1. cubic potassium bromide (space group Fm-3m), lattice fixed to that of KI: GW (G0W0@PBEsol) calculated band gap 6.72 eV; vs measured: unstrained KBr (rock salt, Fm-3m): band gap 7.4 eV (mostly low-temperature values)
2. rutile tin(IV) oxide (space group P4_2/mnm), (001) biaxial strain, ε = -1.6%: LDA calculated band gap 1.25 eV; vs measured: unstrained SnO2 (P42/mnm): band gap 3.5 eV (approximate)
3. Mg8Pb3Si (space group Pm-3m): GGA-PBEsol calculated band gap 0.00 eV
4. trigonal ordered Ge0.25Si0.75 (space group P3m1): r²SCAN calculated band gap 0.60 eV
5. trigonal YAlN2 (space group P3m1), P = 6 GPa: GGA-PBE calculated band gap 1.90 eV
6. zincblende boron monophosphide (space group F-43m), (110) biaxial strain, ε = +0.75%: HSE06@PBE calculated band gap 1.91 eV; vs measured: unstrained BP (F-43m): band gap 2.0 eV (300 K)
7. rhombohedral ordered In0.5Al0.5N (space group R3m): HSE06@PBE calculated band gap 1.93 eV; vs measured: In0.5Al0.5N (alloy, wurtzite, P63mc): optical gap 2.56 eV (film, sputtered on sapphire, degenerate n-type 10^20-10^21 cm-3, Burstein-Moss shifted)
8. InAl3Sb2As2 (space group P-4m2): GW (G0W0@PBE) calculated band gap 1.54 eV
9. AuAg2In (space group P-3m1): r²SCAN calculated band gap 0.00 eV
10. trigonal tricalcium diantimonide (space group P-3m1): r2SCAN+D4 calculated band gap 0.63 eV
11. tetragonal CaPbS2 (space group P4/mmm): HSE06@PBE calculated band gap 0.84 eV
12. anatase titanium(IV) oxide (space group I4_1/amd): r²SCAN calculated band gap 2.53 eV; vs measured: band gap 3.4 eV